Computed values

Formula  Symmetry  Case  experiment  Functional  Remark  Result
TaNbN2  #187  -  -  DFT (LDA)  -  volume per atom 10 Å^3/atom
IrSn2  Fm-3m  at 4 GPa  -  DFT-PBEsol  -  frequency of the lowest Γ-point optical mode (negative values denote imaginary frequencies) 156.9 cm⁻¹
Sr2HfTiO6  Amm2  -  -  PET-MAD-S 1.6 (machine-learned potential)  -  volume per atom 13 Å^3/atom
CdSnO3  #155  -  CdSnO3 (Pnma): band gap = 3.0 eV (powder)  PBE0@PBE  -  theoretical energy band gap 2.7 eV
NiPS3  C2/m  +1% biaxial strain in the (001) plane  NiPS3 (monoclinic layered, C2/m): a = 5.815, b = 10.087, c = 6.627 Å (powder XRD, on the paper's own axes)  PBE+D3(BJ)  -  a-axis length 5.805 Å; unit cell dimension b 10.06 Å; cell parameter along the c axis 6.428 Å; crystal density 3.446 g/cm^3; mean nearest-neighbour (NN) spacing 2.120 Å; shortest P–neighbor distance in the first coordination shell 2.045 Å
Mn2CuAuIn8  P422  -  -  PW91  -  theoretical energy band gap 0.0 eV
VTaSi2  #47  -  -  LAK  -  N(E) within ~0.2 eV of EF 0.517 states/eV per atom; Fermi-surface average of vF 6.011 10⁵ m/s
NbAu  #123  -  -  rSCAN  -  N(E) within ~0.2 eV of EF 0.938 states/eV per atom; Fermi-surface average of vF 5.366 10⁵ m/s
AuPd2Ge  Fm-3m  -  -  DFT-PBE  -  formation energy from the elements -0.2 eV per atom
Ru2Cl3Br3  #38  +1.6% biaxial strain in the (001) plane  -  rVV10  -  a-axis length 5.906 Å; unit cell dimension b 10.98 Å; cell parameter along the c axis 6.193 Å; crystal density 4.534 g/cm^3; mean nearest-neighbour (NN) spacing 2.456 Å; shortest Ru–neighbor distance in the first coordination shell 2.415 Å
PrHg2  #191  -  -  SCAN  not the ground state; doubtful: it relaxed to a cell whose proportions differ from the given one's by over 8%  N(E) within ~0.2 eV of EF 1.311 states/eV per atom; Fermi-surface average of vF 2.243 10⁵ m/s; spin polarization P close to the Fermi level 69.21 %; highest spin magnetic moment among all atomic sites 2.184 Bohr magnetons
EuCdZnP2  #156  +1.5% biaxial strain in the (11-20) plane  -  DFT-PBEsol  -  highest spin magnetic moment among all atomic sites 6.562 Bohr magnetons; strain energy per atom 3.487 meV/atom; mean biaxial stress (tension positive) 1.885 GPa
Sc3B5N8  C2  -  -  DFT-PBE  doubtful  direction-averaged hole mass mh (harmonic mean) 2.202 m₀
RbCoHfF7  #63  -  -  PBE+U  -  magnetic moment per atom 0.3 μB per atom
Pb2ZrTiO6  #225  -  -  DFT-PBEsol  -  a-axis length 8.056 Å; crystal density 8.251 g/cm^3; mean nearest-neighbour (NN) spacing 2.144 Å
PtNiSi2  #26  +3% shear strain between [100] and [010]  -  DFT-PBEsol  -  N(E) within ~0.2 eV of EF 0.238 states/eV per atom; strain energy per atom 4.052 meV/atom; shearing stress 3.243 GPa